{"compound": "Ir6Ge2Si", "space_group": "P-62m, hexagonal", "method": "GGA-PBEsol", "atomic volume [Å³ per atom]": 13.8}
{"compound": "BaAl2ZrO6", "space_group": "P21/c, monoclinic", "system": "-1.2% biaxial strain in the (001) plane", "method": "GGA-PBEsol", "remark": "doubtful", "electron effective mass [m₀]": 0.84}
{"compound": "YHfTaO6", "space_group": "P-31c, trigonal", "method": "LDA", "calculated energy band gap [eV]": 4.14}
{"compound": "Zn4SSe3", "space_group": "Amm2", "system": "-1.5% uniaxial strain along [010], other dimensions held", "method": "GLLB-SC", "calculated smallest direct gap [eV]": 2.510}
{"compound": "Na2Li4UO6", "space_group": "P-3m1", "method": "GGA-PBEsol", "atomic volume [Å³ per atom]": 13.1}
{"compound": "ruthenium monoboride (RuB)", "space_group": "Immm, orthorhombic", "method": "GGA-PBEsol", "transverse sound velocity vt of the polycrystalline aggregate [km s⁻¹]": 4.143, "Debye temperature (elastic) [K]": 635.8}
{"compound": "CrBrI2", "space_group": "Amm2, orthorhombic", "method": "optPBE-vdW", "remark": "not the ground state", "magnetic moment per atom [μB per atom]": 0.75}
{"compound": "PdCoIn4", "space_group": "P4/mmm, tetragonal", "method": "WC", "density of electronic states g(E) within roughly 0.2 eV on either side of the Fermi level [states/eV per atom]": 0.637}
{"compound": "rock-salt indium nitride", "space_group": "Fm-3m, cubic", "method": "PET-OMAD-S (machine-learned potential)", "atomic volume [Å³ per atom]": 12.6, "experiment": "InN (P63mc): volume 15.39 Å³/atom (diffraction)"}
{"compound": "Au5Zn3", "space_group": "P4/mmm, tetragonal", "method": "MACE-MPA-0 (machine-learned potential)", "stiffness matrix element C44 [GPa]": 42.48, "νH": 0.444}
{"compound": "Ti6NbAl5", "space_group": "Cmmm, orthorhombic", "system": "+2.4% biaxial strain in the (010) plane, other dimensions held", "method": "rMS-RPBEl", "remark": "doubtful: the average over energy may be far from the value at the Fermi level itself, and can even change the other way", "density of electronic states g(E) within roughly 0.4 eV on either side of the Fermi level [states/eV per atom]": 0.852}
{"compound": "Fe2PtNi9", "space_group": "P4/mmm, tetragonal", "method": "GGA-PBEsol", "density of electronic states g(E) within roughly 0.4 eV on either side of the Fermi level [states/eV per atom]": 1.083, "near-EF spin polarization [%]": -49.44, "maximum spin magnetic moment on a single atom [μ_B]": 2.828}
{"compound": "tantalum disulfide (TaS2)", "space_group": "R-3m, rhombohedral", "system": "+2.25% shear strain between [11-20] and [0001]", "method": "MS2", "density of electronic states g(E) within roughly 0.2 eV on either side of the Fermi level [states/eV per atom]": 0.505, "average band velocity magnitude at EF [10⁵ m/s]": 5.252}
{"compound": "Nb3Zr3VBi2", "space_group": "P-62m, hexagonal", "method": "HSE", "atomic volume [Å³ per atom]": 20.7}
{"compound": "Ni2RhAl5", "space_group": "P2", "method": "GGA-PBEsol", "formation energy from the elements [eV per atom]": -0.49}
{"compound": "Cs2KGaF6", "space_group": "Fm-3m, cubic", "system": "+1% uniaxial strain along [001]", "method": "HSE", "atomic volume [Å³ per atom]": 18.7}
{"compound": "TiVPb2S8", "space_group": "P-3m1, trigonal", "method": "r2SCAN+D3(BJ)", "atomic volume [Å³ per atom]": 21.4}
{"compound": "MoSe2", "space_group": "P42/mnm", "method": "SCAN", "density of electronic states g(E) within roughly 0.2 eV on either side of the Fermi level [states/eV per atom]": 0.640}
{"compound": "PbZn2O3", "space_group": "Immm, orthorhombic", "method": "HSEsol", "remark": "without LO-TO splitting", "top zone-centre optical mode [1/cm]": 564}
{"compound": "Cs2NiF4", "space_group": "I4/mmm, tetragonal", "method": "LDA", "magnetic moment per atom [μB per atom]": 0.00}
{"compound": "SrCaNb2O6", "space_group": "Pmn21, orthorhombic", "system": "+2.25% uniaxial strain along [010]", "method": "r²SCAN", "distance from Sr to its farthest first-shell neighbor [angstrom]": 2.773, "average Poisson strain [%]": -0.715}
{"compound": "ZnSc4As4S", "space_group": "R3m, rhombohedral", "system": "-0.5% uniaxial strain along [11-20]", "method": "r²SCAN", "strain energy [meV atom⁻¹]": 0.088, "stress along the uniaxial loading direction (positive for tension) [GPa]": -0.176}
{"compound": "MgSc2Co", "space_group": "P4/mmm, tetragonal", "method": "LDA", "formation energy from the elements [eV per atom]": -0.25}
{"compound": "Ba2CaSe3", "space_group": "P-3m1, trigonal", "method": "r²SCAN", "stiffness matrix element C13 [GPa]": 29.90, "stiffness matrix element C33 [GPa]": 70.72, "stiffness matrix element C44 [GPa]": 32.88, "νH": 0.252, "aggregate compressional wave velocity VP [km s⁻¹]": 4.052, "transverse sound velocity vt of the polycrystalline aggregate [km s⁻¹]": 2.332}
{"compound": "La4In5O13", "space_group": "Pbam, orthorhombic", "method": "SevenNet-0 (machine-learned potential)", "lowest zone-center optical phonon frequency (negative if imaginary) [1/cm]": 35.41}
{"compound": "In5AlP6", "space_group": "Pm, monoclinic", "method": "GGA-PBEsol", "reciprocal of the direction-averaged inverse hole effective mass [m₀]": 0.181}
{"compound": "Na2LiSbSe4", "space_group": "I-4, tetragonal", "method": "GGA-PBEsol", "remark": "doubtful: it relaxed to a cell whose proportions differ from the given one's by over 8%", "extinction coefficient κ (λ = 193 nm)": 1.687}
{"compound": "PbCuF4", "space_group": "C2/m, monoclinic", "method": "HSE", "reciprocal of the direction-averaged inverse hole effective mass [m₀]": 1.962, "maximum spin magnetic moment on a single atom [μ_B]": 0.798}
{"compound": "Lu4Co2NiZn", "space_group": "R-3m, rhombohedral", "method": "r²SCAN", "calculated density [g cm⁻³]": 10.93, "average distance from each atom to its closest neighbor [angstrom]": 2.807, "a-axis length [angstrom]": 4.656, "c-axis length [angstrom]": 22.86, "average nearest-neighbor distance at the 14-coordinate Lu site [angstrom]": 3.043}
{"compound": "Au2Ag6As", "space_group": "Immm", "system": "on the lattice of Au2Ag6Sb", "method": "WC", "remark": "doubtful", "density of electronic states g(E) within roughly 0.2 eV on either side of the Fermi level [states/eV per atom]": 0.333}
{"compound": "Sc2BiSbTe6", "space_group": "Cm, monoclinic", "method": "HSE06+D3(BJ)", "calculated energy band gap [eV]": 1.01}
{"compound": "Ge3C2", "space_group": "I-4m2, tetragonal", "system": "at 6 GPa", "method": "r2SCAN+rVV10", "calculated density [g cm⁻³]": 6.033, "average distance from each atom to its closest neighbor [angstrom]": 2.001, "shortest C–neighbor distance in the first coordination shell [angstrom]": 1.614, "distance from C to its farthest first-shell neighbor [angstrom]": 1.892, "relative volume change [%]": -11.98}